Calculated properties

NbW3C4 (Amm2, orthorhombic) was studied in BEEF-vdW, where its density of states N(E) averaged over approximately EF ± 0.2 eV equals 0.414 states/eV per atom. Within r2SCAN meta-GGA, Mo4V (R-3m, rhombohedral) is found to have a density of states N(E) averaged over approximately EF ± 0.2 eV of 0.505 states/eV per atom. Within rVV10, ScYIr4 (F-43m) is found to have a density of states N(E) averaged over approximately EF ± 0.2 eV of 0.752 states/eV per atom. Within AM05, BaSi2 (P6/mmm, hexagonal) (-0.5% uniaxial strain parallel to [11-20]) is found to have a density of states N(E) averaged over approximately EF ± 0.2 eV of 0.582 states/eV per atom, an average Fermi velocity of 5.528 10⁵ m/s, a ΔE vs. the undeformed cell of 0.058 meV/atom and a uniaxial stress (tension positive) of -0.216 GPa. Ir2B3 (P63/mmc, hexagonal) was studied in mBEEF, where its density of states N(E) averaged over approximately EF ± 0.2 eV equals 0.211 states/eV per atom. Within DFT (PBEsol), MnTa (Pm-3m, cubic) is found to have a density of states N(E) averaged over approximately EF ± 0.2 eV of 0.279 states/eV per atom, an average Fermi velocity of 6.221 10⁵ m/s, a G_VRH of 117.1 GPa, an E_VRH of 305.6 GPa, an elastic modulus C11 of 502.3 GPa and an elastic modulus C12 of 140.3 GPa. W6TiTa (Cmmm, orthorhombic) was studied in DFT-LDA, where its density of states N(E) averaged over approximately EF ± 0.2 eV equals 0.556 states/eV per atom. Within rev-vdW-DF2, AuCaGe (P63/mmc, hexagonal) is found to have a density of states N(E) averaged over approximately EF ± 0.2 eV of 0.652 states/eV per atom. Within r²SCAN+SOC, SnZr4C2As (P-6m2, hexagonal) (remark: doubtful: the average over energy may be far from the value at the Fermi level itself, and can even change the other way) is found to have a density of states N(E) averaged over approximately EF ± 0.2 eV of 0.285 states/eV per atom. L10 PtFe (at 12 GPa) was studied in OFR2, where its density of states N(E) averaged over approximately EF ± 0.2 eV equals 0.569 states/eV per atom, its average Fermi velocity equals 5.685 10⁵ m/s, its spin polarisation of the electronic states near the Fermi level equals -34.04 % and its largest on-site spin moment equals 2.881 Bohr magnetons. Experiment gives PtFe (P4/mmm) an ordered moment of 2.8 μB (for Fe, by neutron diffraction, on a bulk sample). AlCd2 (P-62m, hexagonal) (cell parameters taken from Ag2Al) was studied in r2SCAN meta-GGA (remark: doubtful), where its density of states N(E) averaged over approximately EF ± 0.2 eV equals 0.416 states/eV per atom. Within revTPSS, W2TiZrSi2 (P4mm, tetragonal) is found to have a density of states N(E) averaged over approximately EF ± 0.2 eV of 0.626 states/eV per atom. Within HSE06 hybrid DFT, MoB (I41/amd, tetragonal) ((100) biaxial strain, ε∥ = +1.6%, ε⊥ = 0) is found to have a density of states N(E) averaged over approximately EF ± 0.2 eV of 0.268 states/eV per atom, a ΔE vs. the undeformed cell of 12.81 meV/atom and a mean in-plane stress σ∥ (positive = tensile) of 12.20 GPa. ZnPd3 (P-6m2, hexagonal) (cell parameters taken from Cu3Zn) was studied in rMS-RPBEl, where its density of states N(E) averaged over approximately EF ± 0.2 eV equals 0.741 states/eV per atom and its average Fermi velocity equals 4.774 10⁵ m/s. Within r²SCAN+rVV10, Fe5S4 (I4/m, tetragonal) is found to have a density of states N(E) averaged over approximately EF ± 0.2 eV of 0.583 states/eV per atom, a spin polarisation of the electronic states near the Fermi level of -18.22 % and a largest on-site spin moment of 3.247 Bohr magnetons. Zn3Ag2 (R-3m, rhombohedral) was studied in DFT (PBEsol), where its density of states N(E) averaged over approximately EF ± 0.2 eV equals 0.211 states/eV per atom, its G_VRH equals 22.91 GPa, its E_VRH equals 64.31 GPa, its elastic modulus C11 equals 183.2 GPa, its elastic modulus C12 equals 88.97 GPa and its elastic modulus C13 equals 55.68 GPa.